Simulation summary

## rhombohedral ScInSSe [R3m]
r²SCAN results
compression modulus: 33 GPa

## rhombohedral Na₂LaO₆I [R3̄], -2% equibiaxial strain in (112̄0)
GGA-PBEsol results
E(ε) − E(0): 6.232 meV per atom
avg. in-plane stress (+ = tension): -3.718 GPa

## Hf2ReS3Te3 [P3m1]
LDA results
near-Fermi-level density of states (DOS, window half-width ≈ 0.2 eV): 0.457 states/eV per atom

## fct CoPt, +2.4% uniaxial deformation along [110]
GGA-PBEsol results
magnetic moment: 1.12 μB/atom
experiment: unstrained CoPt (P4/mmm): net moment 1.2 μB/atom

## trigonal SrMgAg₂In₂ [P3̄m1], shear strain of +1.5% between the [11̄00] and [0001] directions
r²SCAN results
average nearest-neighbour interatomic distance: 2.927 angstrom
d_min(Ag–first shell): 2.761 angstrom
longest center-to-vertex distance in the Ag coordination polyhedron: 3.060 angstrom

## tetragonal MgY₄Ga₃ [P4/mmm]
HSE results
near-Fermi-level density of states (DOS, window half-width ≈ 0.2 eV): 0.457 states/eV per atom

## hexagonal Ta₂RuN [P6̄m2]
HSE results
minimum optical phonon frequency ω_min at the Γ point (imaginary modes negative): -155.7 cm^-1

## hexagonal SrPd₂Al₃ [P6/mmm], cell parameters taken from SrCu₂Al₃
r2SCAN+rVV10 results
near-Fermi-level density of states (DOS, window half-width ≈ 0.2 eV): 0.555 states/eV per atom

## orthorhombic ScZn₂GaAl [Imm2], cell parameters taken from LaZn₂GaAl
PBEsol+SOC results
near-Fermi-level density of states (DOS, window half-width ≈ 0.2 eV): 0.312 states/eV per atom

## rocksaline MgMoN₂, +0.8% uniaxial deformation along [112̄0]
r²SCAN results
computed lowest direct bandgap: 1.703 eV

## tetragonal ReAlGe [P4/nmm], cell parameters taken from ReAlSi
LDA results
remark: doubtful: the gap is so narrow that the bands may be crossed or inverted
computed band gap: 0.12 eV

## cubic ordered Hg₀.₂₅Mg₀.₇₅Se [P4̄3m]
HSE results
computed band gap: 2.29 eV